First-principles data

DFT-HSE06 run on LaMg2NbN4 (space group Pmn21, No. 31), (230) facet, outermost layer a half layer of La2Mg4Nb2N6, subsurface N, from the bulk band edges finished: ionization energy = 3.70 eV
DFT-r2SCAN run on MoCr2MnAl2 (space group P4mm, No. 99), (101) facet, outermost layer 0.5 Mn (out of CrMn), subsurface MoCr finished: work function = 3.87 eV
r2SCAN+U run on LaNiB3O7 (space group Cmme), (221) surface, ending in 2 O over B finished: moment within spheres of topmost atoms (Ni) = 1.64 μB
r2SCAN with HSE06 band edges run on ferroelectric orthorhombic ZrO2, copper in an interstitial position (remark: further charges may be stable) finished: unpaired electrons (charge +3) = 0.00, unpaired electrons (charge +2) = 1, unpaired electrons (charge +1) = 0.00, unpaired electrons (charge -1) = 0.00
r2SCAN+rVV10 run on TaS2 (space group R-3m, No. 166), (0001) facet, outermost layer S, subsurface Ta finished: work function = 5.19 eV; vs expt.: TaS2 (P63/mmc): work function = 5.6 eV
r2SCAN+rVV10 with HSE06 band edges run on CdAs2 (space group I4122, No. 98), hydrogen in an interstitial position, in the growth that favours it most finished: formation energy with Fermi level in mid gap = 1.22 eV
r2SCAN with HSE06 band edges run on boron subarsenide (B6As), selenium-on-arsenic substitution, in the growth that favours it most (remark: further charges may be stable) finished: formation energy with Fermi level at valence band top (charge +1) = -1.47 eV, formation energy with Fermi level at valence band top (charge 0) = 0.84 eV, formation energy with Fermi level at valence band top (charge -1) = 4.48 eV
DFT-r2SCAN run on Ca2P2Se6 (space group P21/c, No. 14), (100) facet, outermost layer Se, subsurface Se and Ca finished: calculated gap at face = 2.50 eV